1. Al2InRb in C2, no. 5: r²SCAN density 3.62 g/cm³, energy above competing phases 34 meV/atom, cohesive energy 2.67 eV/atom
2. TiFeSbO6 in P42nm, no. 102: r²SCAN+U density 5.45 g/cm³, energy above competing phases 6 meV/atom
3. La2Ba3Sb2Se3 in R3m, no. 160: HSE06 computed least direct gap 1.24 eV, density 5.38 g/cm³, energy above competing phases 72 meV/atom
4. Zr2MnCl6 in C2/m, no. 12: r²SCAN+U largest atomic moment 4.46 μB, magnetisation 0.00 T, lead of parallel spins over the best other order -6 meV per magnetic atom
5. AgKBr3 in Pnma, no. 62: HSEsol volume 29.9 Å³ per atom
6. Be2RhMn in Fm-3m, no. 225: r²SCAN density 6.92 g/cm³, energy above competing phases 4 meV/atom, cohesive energy 4.56 eV/atom, states at Fermi level 0.25 per eV per atom
7. Au5Mg2Gd3 in R-3m, no. 166: GGA-PBE net magnetic moment 0.00 μB per atom
8. Zr2BeN3F in P21, no. 4: r²SCAN density 5.23 g/cm³, cohesive energy 6.34 eV/atom
9. AuLaSb in P63/mmc, no. 194: HSE06 computed band gap 0.00 eV
10. ThBeY2O6 in Cmc21, no. 36: r²SCAN net magnetic moment 0.00 μB per atom
11. NiZr2As in P21/m, no. 11: r²SCAN net magnetic moment 0.00 μB per atom
12. Fe2Na7O2F9 in C2/m, no. 12: r²SCAN+U formation energy -2.62 eV per atom
13. Cr4Mn2Te7S in R3m, no. 160: r²SCAN formation energy -0.56 eV per atom
14. Fe2GeO5 in P-1, no. 2: r²SCAN largest atomic moment 3.89 μB, magnetisation 0.00 T, lead of parallel spins over the best other order -80 meV per magnetic atom
15. NiO in P63/mmc, no. 194, transition: Néel: r²SCAN+U fit to orders, Monte Carlo Néel temperature by the fit to orders 339 K [observed: NiO (Fm-3m): Néel temperature 525 K (approximate)]
16. LuB in Fm-3m, no. 225: r²SCAN net magnetic moment 0.00 μB per atom
17. Tl2HgGeTe4 in I-42m: r²SCAN volume 32.9 Å³ per atom [observed: volume 30.85 Å³/atom (175 K, diffraction)]
18. WBiLuO6 in Pc, no. 7: HSE06 net magnetic moment 0.00 μB per atom
19. cubic PbCsF3 in Pm-3m, no. 221: HSE06 computed least direct gap 3.71 eV
20. YRh2Si in R-3m: GGA-PBE net magnetic moment 0.00 μB per atom
21. CoLaGe in P4/nmm, no. 129: r²SCAN density 7.15 g/cm³
22. NbTi2Mg2N5 in Pnma, no. 62: r²SCAN shear modulus 186 GPa, Young's modulus 443 GPa
23. Cu3NbSe4 in I-42m: HSE06 computed least direct gap 1.91 eV [observed: Cu3NbSe4 (P-43m): smallest direct gap 2.45 eV (powder, optical absorption)]
24. BiFrF6 in Fm-3m, no. 225: G0W0 with spin-orbit coupling computed band gap 8.04 eV
25. KZnSb in P63/mmc: HSEsol computed least direct gap 1.33 eV, density 4.09 g/cm³, energy above competing phases -101 meV/atom
26. CrKF3 in P4/mmm, no. 123: r²SCAN+U density 3.39 g/cm³, energy above competing phases 72 meV/atom
27. CrKSCl2 in P4/mmm, no. 123: r²SCAN+rVV10 largest atomic moment 2.91 μB, magnetisation 0.31 T, size of the spin polarisation at Fermi level 100 %, lead of parallel spins over the best other order 78 meV per magnetic atom
28. TcK2O3 in C2/m, no. 12: r²SCAN density 4.36 g/cm³, cohesive energy 4.39 eV/atom
29. TiHfN2Cl2 in Pmm2, no. 25: r²SCAN electronic permittivity by r2SCAN 6.06
30. BaCs3AsI2 in P-6m2, no. 187: r²SCAN computed band gap 1.07 eV
31. BiHgBaK in Pbcm, no. 57: r²SCAN net magnetic moment 0.00 μB per atom
32. PtK2SbAs in P21, no. 4: r²SCAN formation energy -0.57 eV per atom